tetragonal Ga1 Pu1 (I4/mmm), +2.25% uniaxial strain along [110] by DFT (LDA) (remark: doubtful: it relaxed to a cell whose proportions differ from the given one's by over 8%) -> density of states within about 0.2 eV of the Fermi level 1.991 states/eV per atom, spin polarisation near the Fermi level 61.92 %, largest spin moment on one atom 4.651 μB, energy relative to the unstrained cell 2.961 meV/atom, uniaxial stress, positive in tension 2.011 GPa
tetragonal At2 Cl2 Cs2 Sn1 (I4/mmm), at 0.5 GPa by mTASK -> hole mass (harmonic mean over directions) 0.335 m_e
Ruddlesden-Popper Ba₂ZrO₄ by rigid-ion Morse (force field) -> volume 17.0 Å³/atom [measured: volume 17.16 Å³/atom (diffraction)]
orthorhombic Fe2 Ru5 Si1 (Pbam) by DFT-r2SCAN (remark: not the ground state) -> formation energy -0.08 eV/atom
tetragonal Ca1 F2 I2 Rb2 (I4/mmm) by AK13 -> calculated band gap 6.15 eV
cubic Cd3 In1 (Pm3̄m), +1.6% biaxial strain in the (001) plane by WC -> lowest optical phonon at the zone centre (negative if imaginary) 57.88 cm⁻¹
C8H6N2O2S4 (P-1) by r²SCAN+rVV10 -> hole mass (harmonic mean over directions) 0.939 m_e
tetragonal Al2 Ga1 In2 N5 (I4̄m2) by PET-OMAD-S (machine-learned potential) (remark: without LO-TO splitting) -> highest zone-center phonon 728 cm-1
tetragonal Cd1 Pt5 Si1 (P4/mmm) by optB88-vdW (remark: without LO-TO splitting) -> highest zone-center phonon 348 cm-1
tetragonal Cu2 Eu1 Si2 (I4/mmm), at 16 GPa by DFT-PBEsol -> lattice constant a 3.855 Å, lattice constant c 9.558 Å, density 7.837 g/cm³, mean distance to the nearest neighbour 2.421 Å, shortest distance from Cu to its first shell of neighbours 2.298 Å, longest distance from Cu to its first shell of neighbours 2.298 Å [measured: Cu2 Eu1 Si2 (ThCr2Si2 type, I4/mmm) at ambient pressure: a = 4.055, c = 9.918 Å (powder, 300 K, X-ray diffraction)]
Nb2 S3 Te1, atomically thin sheet, +1.6% uniaxial strain along a shortest lattice vector by DFT-r2SCAN -> lattice constant a 3.493 Å, lattice constant b 5.921 Å, mean distance to the nearest neighbour 2.527 Å, height between the outermost atoms 3.481 Å, shortest distance from S to its first shell of neighbours 2.458 Å, longest distance from S to its first shell of neighbours 2.490 Å
rhombohedral C1 Hf1 N1 Ti1 (R3m) by MS-PBEl -> formation energy -1.33 eV/atom
monoclinic Al3 C1 N1 P2 Si1 (Pm) by MACE-MPA-0 (machine-learned potential) -> formation energy -0.56 eV/atom
triclinic Al1 Ga1 In2 Se4 (P1), +1.6% biaxial strain in the (010) plane, other dimensions held by DFT-PBEsol -> hole mass (harmonic mean over directions) 0.331 m_e, energy relative to the unstrained cell 2.468 meV/atom, mean in-plane stress, positive in tension 0.976 GPa
Mg5Y (P4/mmm) by MACE-MPA-0 (machine-learned potential) -> formation energy -0.03 eV/atom
Na2LaYS4 (I-4m2) by DFT-HSE06 -> calculated smallest direct gap 3.235 eV
MgSnSe2 (P4/mmm) by DFT-r2SCAN -> volume 24.3 Å³/atom
orthorhombic Co1 Hf1 Mn1 Pt1 (Pmmm), +1% biaxial strain in the (001) plane by DFT-PBEsol -> longest distance from Mn to its first shell of neighbours 2.796 Å, strain normal to the (001) plane -1.109 %
RuIrO4 (Pmn21), +2.4% biaxial strain in the (001) plane by MS1 -> volume 10.8 Å³/atom
CuSnNS (R-3m) by DFT-r2SCAN -> volume 14.9 Å³/atom
Hf4NbCN4 (R3m) by DFT-r2SCAN -> density of states within about 0.2 eV of the Fermi level 0.299 states/eV per atom
hexagonal Ba1 Pd2 (P6/mmm) by PET-OMAD-S (machine-learned potential) -> shear modulus (Hill average) 19.69 GPa, Young's modulus (Hill average) 53.30 GPa, Poisson's ratio (Hill average) 0.353, longitudinal speed of sound in a polycrystal 3.366 km/s, transverse speed of sound in a polycrystal 1.603 km/s, elastic Debye temperature 182.9 K
tetragonal O3 Te1 (P4̄2₁c) by DFT-r2SCAN -> median energy of the optical transitions 5.880 eV
Li8Pb (I4/mmm) by DFT-PBEsol -> density of states within about 0.2 eV of the Fermi level 0.397 states/eV per atom, elastic constant C11 40.10 GPa, elastic constant C12 0.61 GPa, elastic constant C13 10.38 GPa, elastic constant C33 41.26 GPa, elastic constant C44 12.23 GPa